Simulation summary

| formula | symmetry | system | functional | remark | atomic volume [A^3/atom] | expt. |
|---|---|---|---|---|---|---|
| IrAuS4 | P2/m | - | r²SCAN | - | 18.9 | - |
| Cd3Be2Se4Te | R3m | - | r2SCAN+rVV10 | - | 24.8 | - |
| BeHg2Zn2Se5 | R3m | - | PET-OMat-S (machine-learned potential) | - | 25.0 | - |
| Nb3Hf2Ta3C8 | P2/m | - | MACE-MPA-0 (machine-learned potential) | - | 11.6 | - |
| Ti5Te6Se2 | C2/m | - | GGA-PBEsol | - | 23.8 | - |
| NbW2Al | P4/mmm | P4/mmm order with 33% unlike pairs | GGA-PBEsol | - | 15.9 | - |
| NaRa2ReO6 | Fm-3m | - | GGA-PBEsol | - | 14.7 | - |
| HfZrSe2Te2 | Cm | - | r2SCAN+D3(BJ) | - | 28.1 | - |
| C8H8OS2 | P-1 | - | r2SCAN+D3(BJ)-ATM | - | 10.3 | volume = 10.56 Å³/atom (123 K, diffraction) |
| stannite Cu2CdSiTe4 | - | +2.4% biaxial strain in the (110) plane | GGA-PBEsol | - | 28.2 | - |
| MgAg2MoSe4 | I-4 | - | PET-OMat-S (machine-learned potential) | not the ground state | 26.9 | - |
| Ga4STe5 | C2/m | - | GGA-PBEsol | - | 24.5 | - |
| CoVAl | I4mm | - | GGA-PBEsol | - | 12.1 | - |
| Mg3CdZn3O7 | R3m | +1.2% biaxial strain in the (0001) plane | MACE-MPA-0 (machine-learned potential) | - | 13.1 | - |
| Ta2Ru2SiGe | Pm | - | r2SCAN+rVV10 | - | 15.0 | - |
| Fe9Co2Ni | P4/mmm | - | MEAM (force field) | - | 11.6 | - |